Simulation summary

formula  space group  system  measured  method  result
orthorhombic PtSi  Pnma  -  a = 5.93 Å (oP8, on the paper's own axes)  GGA-PBEsol  lattice constant a 5.559 Å; lattice constant b 3.624 Å; lattice constant c 5.911 Å
Ge1 Mg2 O6 Ti1  R3, rhombohedral  point defect Bi<sub>Ti</sub>, 1/4 substitution  -  LDA  lattice constant a 5.043 Å; lattice constant c 13.60 Å; mean distance from the doped site to its 6 nearest neighbours 2.198 Å; change in volume per atom 2.750 %
orthorhombic Cu<sub>2</sub>GeSe<sub>3</sub>  -  -  a = 3.953, b = 11.865 Å (polycrystal, powder XRD, on the paper's own axes), density 5.65 g/cm³  GGA-PBE  lattice constant a 4.052 Å; lattice constant b 11.88 Å; lattice constant c 5.599 Å; density 5.379 g/cm³; mean distance to the nearest neighbour 2.422 Å; shortest distance between two atoms 2.416 Å
NbSi5C3Ge3  P3m1  -  -  GGA-PBE  lattice constant a 3.469 Å; lattice constant c 18.39 Å
As1 Ba1 Ce1 Na1 O6  F-43m, cubic  -  -  GGA-PBEsol  lattice constant a 8.130 Å
Cd1 O2 Zn1  P3m1, trigonal  point defect N<sub>O</sub> (next to 1 Cd and 3 Zn), 25% N substitution  -  GGA-PBE  lattice constant a 3.392 Å; lattice constant c 5.788 Å; mean distance from the doped site to its 4 nearest neighbours 2.089 Å; change in volume per atom -0.990 %
Mo1 S4 Se4 W3  P-6m2, hexagonal  point defect P<sub>Se</sub> (site 1 of 2), 8.33% P substitution  -  PBE+D3(BJ)  lattice constant a 3.212 Å; lattice constant c 24.67 Å; mean distance from the doped site to its 3 nearest neighbours 2.411 Å; change in volume per atom -0.730 %
Hf1 S3 Se7 Ti4  P3m1, trigonal  -  -  r²SCAN+D3(BJ)  lattice constant a 3.545 Å; lattice constant c 29.83 Å
C4 Nb2 Ta1 Ti1  P4mm, tetragonal  -  -  r²SCAN  lattice constant a 3.143 Å; lattice constant c 8.880 Å
S2 Se2 Sn1 V1  -  atomically thin sheet  -  GGA-PBE  lattice constant a 3.471 Å; lattice constant b 6.509 Å; mean distance to the nearest neighbour 2.484 Å; height between the outermost atoms 3.261 Å; mean distance from Sn to its 6 nearest neighbours 2.688 Å
Pt2 S7 Sb1 Sn2  P3m1, trigonal  far configuration  -  r²SCAN+D3(BJ)  lattice constant a 7.397 Å; lattice constant c 10.48 Å; shortest distance between the two Sb atoms 4.642 Å
elpasolite Rb<sub>2</sub>NaFeF<sub>6</sub>  -  point defect Ba<sub>Rb</sub>, 1/8 substitution  -  r²SCAN  lattice constant a 8.421 Å; mean distance from the doped site to its 12 nearest neighbours 2.860 Å; change in volume per atom -0.042 %
vacancy-ordered double perovskite Cs<sub>2</sub>MoCl<sub>6</sub>  Fm-3m, cubic  -  a = 10.212 Å (293 K, diffraction)  GGA-PBE  lattice constant a 10.61 Å
Mo3 Se3 Te5 Ti1  P3m1, trigonal  -  -  rev-vdW-DF2  lattice constant a 3.487 Å; lattice constant c 27.07 Å
LaIrGe3  I4mm  Si substituting for Ge (4-fold site), 6.67% Si  -  r²SCAN  lattice constant a 4.439 Å; lattice constant c 10.08 Å; mean distance from the doped site to its 4 nearest neighbours 2.540 Å; change in volume per atom -0.609 %
Cd3 Mg1 O6 Zn2  P3m1, trigonal  point defect Ga<sub>Zn</sub> (site 1 of 2), 1/6 substitution  -  r²SCAN  lattice constant a 3.388 Å; lattice constant c 16.96 Å; mean distance from the doped site to its 4 nearest neighbours 1.900 Å; change in volume per atom -0.084 %
WMoSe3Te  P3m1  Sb substituting for Mo, 1 in 4  -  PBE+D3(BJ)  lattice constant a 3.429 Å; lattice constant c 12.77 Å; mean distance from the doped site to its 6 nearest neighbours 2.689 Å; change in volume per atom 4.075 %
Hf1 O8 Ti3  Cm, monoclinic  point defect N<sub>O</sub> (site 2 of 8), 6.25% N substitution  -  GGA-PBEsol  lattice constant a 12.60 Å; lattice constant b 3.836 Å; lattice constant c 8.766 Å; mean distance from the doped site to its 2 nearest neighbours 1.919 Å; change in volume per atom 0.695 %
1T-TaSe2  P-3m1  under -3% of biaxial strain in the (0001) plane  unstrained TaSe2 (P-3m1): a = 3.47, c = 6.256 Å (3 K, neutron powder diffraction)  PBE+D3(BJ)  lattice constant a 3.337 Å; lattice constant c 6.249 Å
C5 Hf8  R-3m, rhombohedral  point defect Zr<sub>Hf</sub> (3-fold site), 1/16 substitution  -  r²SCAN  lattice constant a 6.561 Å; lattice constant c 15.99 Å; mean distance from the doped site to its 3 nearest neighbours 2.293 Å; change in volume per atom 0.321 %
Ge3 N8 Sn3  R-3m, rhombohedral  point defect Cr<sub>Ge</sub> (4-fold site), 1/6 substitution  -  GGA-PBEsol  lattice constant a 6.129 Å; lattice constant c 14.93 Å; mean distance from the doped site to its 4 nearest neighbours 1.894 Å; change in volume per atom 0.040 %
LiBiCl4  C2/m  -  -  PBE+D3(BJ)  lattice constant a 11.96 Å; lattice constant b 3.926 Å; lattice constant c 6.639 Å; density 3.867 g/cm³; mean distance to the nearest neighbour 2.629 Å; β of the conventional cell 99.67 °
B2 In1 N3  P6<sub>3</sub>/mcm, hexagonal  -  -  LDA  lattice constant a 4.849 Å; lattice constant c 6.966 Å
Mg4 O5 Zn1  R-3m, rhombohedral  point defect Cu<sub>Zn</sub>, 1/4 substitution  -  GGA-PBE  lattice constant a 3.013 Å; lattice constant c 36.92 Å; mean distance from the doped site to its 6 nearest neighbours 2.168 Å; change in volume per atom -0.021 %